Li3SbS4 in Pmn21
functional: r²SCAN+rVV10
atomic volume: 22 Å³ per atom

Tl3AsO4 in I-43m
functional: DFT-r2SCAN
atomic volume: 19 Å³ per atom

monoclinic K2Mn3V2O8(OH)2 in C2/m
functional: r²SCAN+U
atomic volume: 13 Å³ per atom
experiment: volume = 12.83 Å³/atom (293 K, diffraction)

orthorhombic LiRuWO6 in Pbcn
functional: HSE06+D3
atomic volume: 10 Å³ per atom

trigonal KCr3O8 in P-3m1
functional: DFT-r2SCAN
atomic volume: 15 Å³ per atom
experiment: KCr3O8 (C2/m): volume = 14.89 Å³/atom (diffraction)

hexagonal InGaO3 in P63/mmc
functional: DFT-PBE
atomic volume: 12 Å³ per atom
experiment: volume = 11.42 Å³/atom (diffraction)

LiBeP in F-43m
functional: DFT-HSE06
atomic volume: 13 Å³ per atom
experiment: LiBeP (P4/nmm): volume = 13.15 Å³/atom (diffraction)

cubic perovskite SrCrO3 in Pm-3m
functional: r²SCAN+U
atomic volume: 11 Å³ per atom

orthorhombic Ca5CdSn3 in Cmcm
functional: DFT-r2SCAN
atomic volume: 30 Å³ per atom

orthorhombic CsCoS2 in Cmce
functional: DFT-r2SCAN
atomic volume: 29 Å³ per atom

rhombohedral Cs2BaSrI6 in R3
functional: r²SCAN+rVV10
atomic volume: 53 Å³ per atom

trigonal CaAl2Si2 in P-3m1
functional: DFT-HSE06
atomic volume: 21 Å³ per atom
experiment: volume = 21.11 Å³/atom (diffraction)